DFT results

r2SCAN meta-GGA run on Li2YSbTe3Se (space group Pm, #6) finished: orientationally averaged electronic relative permittivity εr,∞ = 10.06, directionally averaged long-wavelength refractive index = 3.172
DFT (PBEsol) run on BeLiAgGeS4 (space group I-4, #82) (remark: doubtful) finished: orientationally averaged electronic relative permittivity εr,∞ = 6.380, directionally averaged long-wavelength refractive index = 2.526
DFT (PBEsol) run on P2Te5 (space group Fdd2) (remark: doubtful) finished: orientationally averaged electronic relative permittivity εr,∞ = 14.39, directionally averaged long-wavelength refractive index = 3.793
DFT (PBEsol) run on LiI (space group P63/mmc, #194) finished: orientationally averaged electronic relative permittivity εr,∞ = 3.510, directionally averaged long-wavelength refractive index = 1.874, birefringence (ne − no) = 0.129; vs measured: LiI (Fm-3m): electronic permittivity 3.8 (tabulated), refractive index 1.96 (298 K, Eu-activated)